Crystal  Symmetry  Case  Method  Remark  CBM depth below vacuum [eV]  measured
RbO  Immm  (100) surface, 12.5 Å film  LAK  -  0.71  -
GaInSeTe  Cm, monoclinic  isolated sheet, 2 layers  rev-vdW-DF2  doubtful  4.67  -
t-hafnium(IV) oxide (100) surface  -  10.8 Å film  HSE06@PBE  -  1.57  HfO2 (phase not stated): electron affinity 2.7 eV
zinc-blende aluminium nitride (110) surface  -  4.7 Å film  SCAN  -  3.45  AlN (P63mc): electron affinity 1.9 eV
AlSb  F-43m  (110) surface, 19.8 Å film  HSE06@PBE  -  3.87  electron affinity 3.65 eV (single crystal, (110) face, photoelectric threshold minus gap)
MoS6W2  Cm, monoclinic  isolated sheet, 1 layer  PBE+D3(BJ)  -  3.89  -
SnSi3  R3m  (11-20) surface, 10.2 Å film, hydrogen-capped  r2SCAN  -  3.51  -
4H-plumbous iodide  -  isolated sheet, 1 layer  RPBE+D3  -  3.57  -
boron nitride (110) surface  F-43m, cubic  16.7 Å film  LDA  -  4.52  BN (cubic, F-43m): electron affinity -0.3 eV
O1-nickel(IV) oxide  -  isolated sheet, 1 layer  revPBE  -  6.74  -
wurtzite zinc telluride (11-20) surface  P63mc, hexagonal  10.7 Å film  PBEsol  -  3.33  ZnTe (zincblende, F-43m): electron affinity 3.53 eV
As4In5P (100) surface  I-4m2, tetragonal  4.3 Å film  PBEsol  -  3.65  -
Sn3GeS4Se4  P3m1  sheet, 1 layer  PBE+D3(BJ)  doubtful  5.62  -
arsenic mononitride  -  isolated sheet  LDA  -  3.37  -
PtS2Se2Sn  Pm, monoclinic  isolated sheet, 3 layers  HSE06@PBE  doubtful  5.23  -
Al4As2GaP3 (100) surface  Imm2, orthorhombic  4.0 Å film  PBE  -  3.67  -
lutetium disilicate (110) surface  C2/m, monoclinic  10.6 Å film  PBE  -  2.49  -
As4S3Se3  Cm, monoclinic  isolated sheet, 2 layers  PBE+D3(BJ)  doubtful  4.20  -
AlIn2P3 (100) surface  I-4m2, tetragonal  8.1 Å film  PBEsol  -  4.17  -
Se2SnZn  R3m, rhombohedral  isolated sheet, 1 layer  PBE+D3(BJ)  doubtful  4.83  -
SSeZr  -  isolated sheet  RPBE  doubtful  4.99  -
Hf3S4Se4Zr  Pm, monoclinic  isolated sheet, 1 layer  rSCAN  -  5.22  -
AlS  -  sheet  PBEsol  -  4.18  -
BaIP (010) surface  Cc, monoclinic  5.1 Å film  r2SCAN  doubtful: the cells may differ in a second way, such as a distortion that only some of them made, so their differences needn't come from the stated change  2.50  -
rock-salt calcium monoselenide (110) surface  Fm-3m, cubic  6.3 Å film  LDA  -  3.21  CaSe (Fm-3m): electron affinity 2.32 eV (temperature dependence of conductivity and thermionic emission)
CdClNZn (11-20) surface  R3m, rhombohedral  3.5 Å film  PBEsol  -  4.03  -
tetradymite-type Bi2SeTe2  R-3m, rhombohedral  isolated sheet, 2 layers  PBE+D3  -  4.59  -
cadmium dichloride  R-3m, rhombohedral  isolated sheet, 3 layers  r2SCAN  -  4.08  -
zinc-blende copper monochloride (110) surface  F-43m, cubic  16.8 Å film  r2SCAN  doubtful: the cells may differ in a second way, such as a distortion that only some of them made, so their differences needn't come from the stated change  3.87  -
In6SSe5  -  isolated sheet  PBE0@PBE  doubtful  3.68  -
Al2AsP (11-20) surface  R3m, rhombohedral  7.9 Å film  LDA  -  4.52  -
BiSb3Se2Te4  -  sheet  HSE06@PBE  -  4.13  -